Calculated properties

Formula  Space group  System  Functional  Remark  Result  measured
tetragonal SiV₂MoO₁₀  P-4  2D form, 2-layer  PBE+D3(BJ)  -  ionization potential 8.25 eV  -
baddeleyite (zirconia)  -  (001) face, 5.2 Å thick film  HSE06@PBE  -  calculated band gap 5.87 eV  bulk ZrO2 (P21/c): band gap 5.5 eV
triclinic ordered Sb₂S₀.₅Te₂.₅  P-1  -  PET-OMAD-S+D3(BJ) (machine-learned potential)  -  volume 28.4 Å³ per atom  -
tetragonal CeNi₂GaAs  I4mm  neutral cerium-site vacancy, 25-atom supercell, referenced to the pure elements  PBEsol  -  defect formation energy 4.14 eV  -
NiAs-type MoN  P63/mmc  -  PBE  doubtful: it includes the strain energy of another functional's geometry  energy of formation -0.32 eV per atom  MoN (phase not stated): formation enthalpy -17 kcal/mol
hexagonal NbOSe  P6₃mc  -  PBE+D3(BJ)  -  volume 16.5 Å³ per atom  -
monoclinic ordered GeS₀.₂Te₀.₈  Cm  (010) face, 4.1 Å thick film  PBEsol  -  ionization potential 4.57 eV  -
trigonal Pd₃P₂S₈ (palladium thiophosphate)  P-3m1  tin incorporated on the phosphorus sublattice, 1 in every 4 substituted  PBE0  -  calculated gap between filled and empty levels 0.000 eV  -
GeSiN2O  Cc  -  HSE06@PBE  -  calculated smallest direct gap 5.176 eV  -
trigonal SnGeSi  P3m1  neutral silicon antisite on the tin site (next to 1 Ge and 3 Si), supercell of 24 atoms  PBEsol  -  mean outward shift of the defect site's first shell of neighbours -0.158 Å; largest shift of a host atom 0.175 Å  -
B2 cesium iodide  -  (110) face, 13.2 Å thick film  PBE  -  calculated band gap 3.36 eV  bulk CsI (Pm-3m): band gap 6.2 eV
orthorhombic Al₆P₂AsSb₃  Pmm2  neutral aluminum antisite on the phosphorus site (site 2 of 2), supercell of 24 atoms  r2SCAN  -  mean outward shift of the defect site's first shell of neighbours 0.139 Å; largest shift of a host atom 0.166 Å  -
WMo2Ni2  C2/m  -  PBE  -  density of states within about 0.2 eV of the Fermi level 0.686 states/eV per atom  -
InGa2Al3P6  P31m  neutral In-on-Al antisite, 36-atom cell  HSE06@PBE  -  calculated widest gap near the Fermi level 2.407 eV; calculated gap between filled and empty levels 2.407 eV  -
orthorhombic ordered Ta₀.₅Nb₀.₅N  Imm2  (100) face, 4.4 Å thick film  PBE  -  work function 3.98 eV  -
tetragonal MgC₂ (magnesium acetylide)  I4/mmm  (001) face, 11.2 Å thick film  LDA  -  electron affinity 4.84 eV  -
orthorhombic ZrMoIr₂Si₂  Pmc2₁  (010) face, 7.2 Å thick film  PBEsol  -  mean distance to the nearest neighbour 2.459 Å; distance between the film's outermost nuclei 5.901 Å; shortest distance between two atoms 2.315 Å  -
orthorhombic germanium selenide  -  2D form, 3-layer  LDA  -  electron affinity 3.83 eV  GeSe (Pnma): electron affinity 4.27 eV (ionisation energy less the band gap)
1T-platinum diselenide  P-3m1  neutral platinum-site vacancy, biaxial ε∥ = -1.5% on (0001), 27 atoms/cell  PBE+D3(BJ)  -  mean outward shift of the defect site's first shell of neighbours -0.017 Å; largest shift of a host atom 0.042 Å  -
orthorhombic YScIn₂N₄  Pmm2  -  PBEsol  -  mean electron mass 0.22 electron masses  -
tetragonal WGe₂ (tungsten digermanide)  I4/mmm  molybdenum incorporated on the tungsten sublattice, 1 in every 9 substituted  PBE  -  density of states within about 0.4 eV of the Fermi level 0.281 states/eV per atom  -
rhombohedral ordered Al₁.₅Ga₀.₅O₃  R3  lead incorporated on the aluminum sublattice (site 2 of 3), 1 in every 12 substituted  r2SCAN  -  net spin moment of the cell 1 μB; largest spin moment on one atom 0.236 μB  -
trigonal NbSnS₃Se  P3m1  -  LAK  -  density of states within about 0.4 eV of the Fermi level 0.341 states/eV per atom  -
trigonal ordered Hf₀.₅Zr₀.₅Se₂  P-3m1  molybdenum incorporated on the hafnium sublattice, 1-in-4 doping, with +1.5% equibiaxial strain parallel to (0001)  rev-vdW-DF2  doubtful  lattice constant c 12.14 Å  -